Compound	Space group	Case	experimental value	Functional	Remark	Result
Mn$_{8}$La$_{18}$SiSb$_{36}$	C2, #5	-	-	r2SCAN	-	maximum local moment m$_{max}$ 4.11 μB; μ$_{0M}$ 0.00 T; magnitude of the spin polarisation P at the Fermi energy 0.00 %; energy by which FM order is favored over the best competing order -27 meV per magnetic atom
Rh$_{4}$FeSi$_{2}$	R-3m, #166	-	-	r2SCAN	-	formation energy -0.68 eV atom⁻¹
SnNb$_{3}$H	Ama2, #40	(120) slab	-	r2SCAN	-	vacuum work function 3.92 eV
LiGeTe$_{2}$	P-1, #2	-	-	r2SCAN+rVV10	-	volume 28.3 Å3/atom
Al3AsTe3	Cm	(010) surface	-	r2SCAN	-	E$_{ad}$ (intact H$_{2}$, r2SCAN) -0.06 eV
Ni$_{6}$HfSi$_{4}$	R-3m, #166	(11-26) slab	-	r2SCAN	-	vacuum work function 4.59 eV
Na$_{16}$Rb$_{8}$Sb$_{8}$Se$_{31}$S	Cm, #8	-	-	HSEsol	-	volume 31.3 Å3/atom
spinel Ga$_{2}$CdO$_{4}$	-	-	band gap = 3.5 eV (powder, diffuse reflectance)	HSE06	-	calculated min. direct gap 3.50 eV
Ti$_{8}$N$_{5}$	P-4m2, #115	-	-	PBEsol	-	bulk modulus 222 GPa
Sc$_{2}$GeTe	R-3m, #166	(10-14) slab	-	r2SCAN	-	surface energy per unit area 0.67 J m-2
TiPt8	I4/mmm	-	-	r2SCAN+rVV10	-	bulk modulus 279 GPa
Cd$_{3}$MgO$_{4}$	P-43m, #215	-	-	r2SCAN	-	volume 15.0 Å3/atom
Ga$_{5}$Mn$_{2}$	P4/mbm, #127	-	-	r2SCAN	-	bulk modulus 84 GPa
Ho3Te2	Pnma	-	-	r2SCAN	4f levels left out	calculated VBM–CBM gap 0.00 eV
RhNbTa$_{4}$	Cmmm, #65	-	-	r2SCAN	-	calculated VBM–CBM gap 0.00 eV
Zn$_{11}$Mg$_{12}$SiSe$_{24}$	Pm, #6	-	-	HSEsol	-	magnetic moment 0.00 μB per atom